Simulation summary

B1 In1 N1 P1 (P-6m2) / r2SCAN+rVV10 (remark: doubtful: it relaxed to a cell whose proportions differ from the given one's by over 8%) / mean density of states in a window of roughly ±0.2 eV centred on E_F 0.573 states/eV per atom
gallium monosulfide, nanosheet / PBEsol (remark: doubtful) / mean NN distance 2.348 Å
Al1 In5 P6 (P3m1) / PBE / density 4.281 g cm⁻³ / mean NN distance 2.524 Å / a-axis length 4.150 Å / cell parameter along the c axis 20.47 Å / average distance from the P site to the atoms in its nearest-neighbour shell 2.546 Å
ordered PbS0.5Se0.5 (P4/nmm) / HSE06 / computed band gap 0.8 eV; vs experiment: PbS0.5Se0.5 (alloy, Fm-3m): band gap = 0.33 eV (300 K)
Co1 Ni1 O2 (P2/m) / LDA (remark: doubtful) / mean density of states in a window of roughly ±0.4 eV centred on E_F 0.981 states/eV per atom
C7 Ge1 Si4 (P-6), +2.25% shear, axes [11-20] and [1-100] / PBE+D3(BJ) (remark: doubtful: the gap is so narrow that the bands may be inverted) / electron effective mass m* 0.07 mₑ
Pt1 S2 Se2 Ti1 (P2/m) / PET-OMAD-S (machine-learned potential) (remark: doubtful: it includes the strain energy of another functional's geometry) / formation energy -0.7 eV/atom
Al3 As1 P2 (Imm2) / PBEsol / static k value 11
Al1 As1 B1 N1 (R3m) / r2SCAN+D3(BJ) / computed lowest direct bandgap 1.030 eV
fcc cobalt metal / WC / net magnetic moment μ 1.6 μ_B/atom; vs experiment: saturation moment per atom = 1.7 μB (close-packed cubic)
Ga4PAs2Sb (Pmm2) / PBEsol / formation energy -0.2 eV/atom
Ga2 Ge1 Te4 (R-3m), at 1.5 GPa / r2SCAN+D3(BJ) / ΔV/V -4.354 %
Al2 Ga1 In3 Se6, nanosheet, uniaxial strain of +0.75% parallel to the shortest primitive vector / CHGNet 0.3.0 (machine-learned potential) / strain energy per atom 0.086 meV atom⁻¹ / in-plane uniaxial stress (+ tensile, − compressive) 0.143 N/m
Br4 Ni1 Sn1, nanosheet / vdW-DF-cx / maximum local spin moment 1.377 μB
ZrTiCo2Bi2 (P-4m2) / LDA / formation energy -0.4 eV/atom
Bi2 Ge1 Te4 (R-3m), at 4 GPa / GFN1-xTB (tight binding) (remark: without LO-TO splitting) / top zone-centre optical mode 184 1/cm; vs experiment: Bi2 Ge1 Te4 (R-3m) at ambient pressure: highest zone-centre phonon = 152 cm⁻¹ (single crystal, 300 K, Raman scattering)